Calculated properties

BEEF-vdW gives tetragonal uranium tetraboride (UB4) (P4/mbm) a cell volume per atom of 9.9 Å^3/atom. When it is measured, the volume is 9.97 Å³/atom (diffraction). B3LYP gives tetragonal Mn3Ta2O8 (manganese tantalum oxide) (I4_1/a) a computed min. direct gap of 3.92 eV. PBE0 predicts that trigonal Mn4Nb2O9 (manganese niobium oxide) (P-3c1) has a cell volume per atom of 11.6 Å^3/atom. Experimentally, it has a volume of 10.96 Å³/atom (diffraction). BLYP gives AgAuTe4 (P2/c) a stiffness matrix element C33 of 47.9 GPa, a stiffness matrix element C44 of 9.8 GPa and a stiffness matrix element C66 of 10.3 GPa. rev-vdW-DF2 gives ZrPt (Cmcm) a unit cell dimension a of 3.429 Å, a cell parameter along the b axis of 10.364 Å and a c-axis lattice parameter of 4.289 Å. revPBE+D3 predicts that monoclinic Pb7O7BBr3 (C2/c) has a cell volume per atom of 21.5 Å^3/atom. In experiments on Pb7O7BBr3 (C2/c), the volume is 21.17 Å³/atom (293 K, diffraction). optB86b-vdW predicts that orthorhombic thallium lead iodide (TlPbI3) (Cmcm) has a formation energy from the elements of -0.64 eV/atom. revPBE predicts that Cu3PS4 (Pmn21) has a cell volume per atom of 18.1 Å^3/atom. In experiments on Cu3PS4 (Pmn21), the volume is 17.52 Å³/atom (diffraction). SCAN predicts that xenotime terbium phosphate has a cell volume per atom of 11.9 Å^3/atom. Measurements on it find a volume of 12.19 Å³/atom (diffraction). r²SCANh predicts that gurimite (barium orthovanadate) has a cell volume per atom of 15.8 Å^3/atom. Experiment gives it a volume of 15.70 Å³/atom (diffraction). HSEsol gives cubic barium hexaboride (BaB6) (Pm-3m) a formation energy from the elements of -0.47 eV/atom. In the lab, it shows a formation enthalpy of -79.6 kcal/mol, or -0.493 eV/atom (298 K). DFT (LDA) gives wolframite-type magnesium tungstate (P2/c) (remark: of the electrons alone, at long wavelengths) a n of 2.11 and a Δn of 0.227. In experiments on it, the refractive index is 2.0478 (at 633 nm, middle principal value, prism coupler). DFT-r2SCAN gives monoclinic EuKPSe4 (P2_1/m) a unit cell dimension a of 6.876 Å, a c-axis lattice parameter of 9.060 Å and a β angle of 107.50 degrees. As measured, EuKPSe4 (P21/m) has a = 6.847, b = 6.952, c = 9.044 Å (crystal structure refinement, on the paper's own axes). r²SCAN0 gives FeSiO3 (Pbca) a computed E_g of 4.32 eV. DFT-PBE gives hexagonal SrIn2As2 (strontium indium arsenide) (P6_3/mmc) a formation energy from the elements of -0.62 eV/atom. MS2 gives AlB2-type hafnium diboride an isotropic shear modulus of 258 GPa, an isotropic modulus of elasticity E of 587 GPa, an orientation-averaged Poisson's ratio of 0.135, a stiffness matrix element C11 of 642 GPa, a stiffness matrix element C12 of 69.2 GPa and a stiffness matrix element C13 of 135 GPa. When it is measured, the shear modulus is 228 GPa, the Young's modulus is 581 GPa (polycrystal, 97.2% dense, micro-indentation at 3 N) and the Poisson's ratio is 0.12 (AlB2 type). PBE+D3 predicts that tetragonal TlAgTe2 (thallium silver telluride) (I-4m2) has a cell volume per atom of 28.2 Å^3/atom. In the lab, it shows a volume of 29.23 Å³/atom (diffraction). r²SCAN+U, with HSE06's ε∞ predicts that rhombohedral chromia (Cr2O3) (R-3c) (remark: the highest polar mode's) has a TO phonon wavenumber at the Brillouin zone centre of 614 1/cm. optB86b-vdW predicts that orthorhombic Ba2BiInS5 (barium bismuth indium sulfide) (Cmc2_1) has a formation energy from the elements of -1.38 eV/atom. vdW-DF-cx gives defect stannite In2HgTe4 a unit cell dimension a of 6.212 Å and a c-axis lattice parameter of 12.501 Å. Experimentally, it has a = 6.186, c = 12.37 Å (defect stannite). B3LYP gives orthorhombic lead tetraborate (PbB4O7) (Pmn2_1) a formation energy from the elements of -2.41 eV/atom. Measurements on it find a formation enthalpy of -683 kcal/mol (polycrystal, 298 K, solution calorimetry). DFT-HSE06 predicts that monoclinic aluminum iodide (AlI3) (P2_1/c) has a formation energy from the elements of -0.79 eV/atom. In experiments on it, the formation enthalpy is -314.6 kJ/mol (298.15 K). LC-ωPBE predicts that chalcopyrite copper indium telluride (at the r2SCAN+rVV10 geometry) has a computed min. direct gap of 5.23 eV. When it is measured, the band gap is 0.96 eV. HSE06+D3 gives CaZn2P2 (P-3m1) a unit cell dimension a of 3.974 Å and a c-axis lattice parameter of 6.680 Å. When CaZn2P2 (P-3m1) is measured, a = 4.038, c = 6.836 Å (trigonal P-3m1 Zintl phase, powder X-ray diffraction refinement).